GaAlNP [P3m1] by PET-OMat-S (machine-learned potential) → elastic stiffness c44 42.76 GPa, VRH Poisson's ratio 0.273, empirically predicted hardness H_V 7.960 GPa, longitudinal wave velocity of the polycrystalline aggregate 6.763 km/s, S-wave velocity of the polycrystalline material 3.778 km/s, θ_D from elastic constants 497.7 K
TiWAs2 [Imm2] by DFT (PBEsol) (remark: without LO-TO splitting) → highest phonon wavenumber at q = 0 (without LO–TO splitting) 341 cm⁻¹
HfZrO4 [P-4m2], +1% [100] uniaxial strain by DFT (PBE) → elastic strain energy 0.725 meV per atom, applied uniaxial stress (σ > 0 for tension) 2.102 GPa
alpha-BiF3 by PET-MAD-S 1.6+D3(BJ) (machine-learned potential) → atomic volume 11.5 Å^3/atom [lab value: volume 12.10 Å³/atom (295 K, diffraction)]
rhombohedral Sb, under an applied pressure of 1 GPa by DFT (PBE) → atomic volume 31.0 Å^3/atom [lab value: Sb (R-3m) at ambient pressure: volume 30.20 Å³/atom (diffraction)]
SrGdAgGe3 [Fddd] by PBE+U → atomic volume 23.8 Å^3/atom
TaAsCl, 2D form, uniaxially strained by +1.6% along a shortest lattice vector by WC (remark: doubtful: the cells may differ in a second way, such as a distortion that only some of them made, so their differences needn't come from the stated change) → electronic DOS in a window of about ±0.2 eV centered on the Fermi energy 0.424 states/eV per atom
Cd2ZnSeTe2 [Imm2], (100)-plane biaxial strain: +2% by r2SCAN meta-GGA → longest center-to-vertex distance in the Se coordination polyhedron 2.712 Å, perpendicular strain ε_⊥ along the (100) normal -1.666 %